Simulation summary

Tersoff (force field) gives Si2Ge3 (space group R3m, rhombohedral) a volume of 21.5 Å³ per atom.
rev-vdW-DF2 gives WMo2S4Te2 (space group P3m1, trigonal) a volume of 20.8 Å³ per atom.
r²SCAN+rVV10 predicts that As2SbTe3 (space group P-3m1, trigonal) has a volume of 28.7 Å³ per atom.
As measured, Cs2NaCrF6 (R-3m) has a volume of 16.88 Å³/atom (diffraction). MACE-MPA-0 (machine-learned potential) predicts that Cs2NaCrF6 (space group Fm-3m, cubic) has a volume of 17.7 Å³ per atom.
As measured, PdF2 (P42/mnm) has a volume of 13.87 Å³/atom (diffraction). LDA predicts that PdF2 (space group Fm-3m, cubic) has a volume of 11.6 Å³ per atom.
MACE-MPA-0 (machine-learned potential) gives Nb6C (space group P-31m, trigonal) a volume of 17.0 Å³ per atom.
HSE06 predicts that Y3Ni4Si4 (space group Immm, orthorhombic) has a volume of 15.8 Å³ per atom.
vdW-DF3-opt2 gives CaAuCd3 (space group I4mm) a volume of 23.7 Å³ per atom.
r2SCAN gives Hf2ZrGe2 (space group P4/mbm) a volume of 19.0 Å³ per atom.
HSE06 predicts that Ta3PbC (space group Cmcm, orthorhombic) has a volume of 16.9 Å³ per atom.
MEAM (force field) gives Mg5Y (space group C2/m, monoclinic) (remark: doubtful: it relaxed to a cell whose proportions differ from the given one's by over 8%) a volume of 23.9 Å³ per atom.
PET-OMat-S+D3(BJ) (machine-learned potential) predicts that K2SnBr6 (space group I4/m, tetragonal) has a volume of 32.5 Å³ per atom.
MACE-MPA-0 (machine-learned potential) predicts that NbNi5 (space group C2/m, monoclinic) has a volume of 12.0 Å³ per atom.
mBEEF predicts that Mo2Au (space group I4/mmm, tetragonal) (pressure: 5 GPa) has a volume of 15.4 Å³ per atom.
PET-OMat-S (machine-learned potential) predicts that Nb4Al3 (space group I4/mmm, tetragonal) ((001) in-plane biaxial strain of +3%) has a volume of 18.3 Å³ per atom.
rev-vdW-DF2 gives Ge3S2Te4 (space group P3m1) (-1% biaxial strain in the (0001) plane) a volume of 24.7 Å³ per atom.
In the lab, Cu2Se (F-43m) shows a volume of 16.60 Å³/atom (diffraction). r2SCAN predicts that Cu2Se (space group Pn-3m) has a volume of 23.1 Å³ per atom.
r2SCAN predicts that RhNiAl2 (space group Pmma) has a volume of 12.5 Å³ per atom.
r2SCAN gives Cu4InSn2Sb (space group Pmm2) a volume of 18.2 Å³ per atom.
PET-OMat-S (machine-learned potential) gives RhIn3 (space group P42/mnm, tetragonal) (pressure: 8 GPa) a volume of 21.1 Å³ per atom.
r²SCAN+rVV10 predicts that C18H4I4N4S4 (space group P-1, triclinic) has a volume of 15.7 Å³ per atom.
r2SCAN predicts that Mg2LaZnSb3 (space group P63/mmc, hexagonal) has a volume of 30.3 Å³ per atom.
AM05 predicts that SrAl2SnO6 (space group P4/mmm) has a volume of 10.4 Å³ per atom.
PBEsol gives ScAgSe2 (space group C2/m, monoclinic) a volume of 22.4 Å³ per atom.